Calculations on monoclinic Sn2GeSi3N8 (Pm) with PET-OMat-S (machine-learned potential) yield a heat of formation of -0.44 eV per atom.
Calculations on triclinic AlSc3Ga4O12 (P1) with MACE-MPA-0 (machine-learned potential) yield a heat of formation of -2.74 eV per atom.
Calculations on orthorhombic Ti5W3Si6Ge2 (Pmm2) with DFT (PBEsol) yield a heat of formation of -0.38 eV per atom.
With DFT (r2SCAN), we obtain for Nb2O5 (Pbam) a heat of formation of -2.86 eV per atom. When Nb2O5 (phase not stated) is measured, the formation enthalpy is -1896.5 kJ/mol.
Calculations on β-molybdenum disilicide with DFT (r2SCAN) (remark: doubtful: it includes the strain energy of another functional's geometry) yield a heat of formation of -0.43 eV per atom. As measured, MoSi2 (I4/mmm) has a formation enthalpy of -132 kJ/mol (298 K, Knudsen effusion).
Calculations on a two-dimensional (2D) nanosheet of monoclinic MoWTaS6 (Cm) (1L) with r2SCAN+rVV10 yield a heat of formation of -1.04 eV per atom.
Calculations on monoclinic NbAsP (C2/m) with DFT (r2SCAN) yield a heat of formation of -0.69 eV per atom.
Calculations on monoclinic NbTaSc2O8 (P2) with RPBE yield a heat of formation of -3.05 eV per atom.
With DFT (PBEsol), we obtain for monoclinic Sb2NbVO10 (Pm) a heat of formation of -1.75 eV per atom.
With PET-OMat-S (machine-learned potential), we obtain for orthorhombic ordered Si0.5Sn0.5 (Imm2) a heat of formation of 0.20 eV per atom.
With DFT (PBEsol), we obtain for L10 CuNi (P4/mmm) (remark: doubtful: it includes the strain energy of another functional's geometry) a heat of formation of 0.06 eV per atom.
With DFT (PBEsol), we obtain for Ga4Al3N4P3 (Cm) a heat of formation of -0.60 eV per atom.
Calculations on tetragonal Ga2InAlSb4 (P-42m) with PET-OMAD-S (machine-learned potential) yield a heat of formation of -0.10 eV per atom.
With DFT (PBEsol), we obtain for orthorhombic NbTiZrN3 (Imm2) a heat of formation of -1.66 eV per atom.
With DFT (PBEsol), we obtain for InGaAl10N6P6 (P1) a heat of formation of -0.63 eV per atom.
With DFT-LDA, we obtain for Sn2S3Se (Pmc21) a heat of formation of -0.56 eV per atom.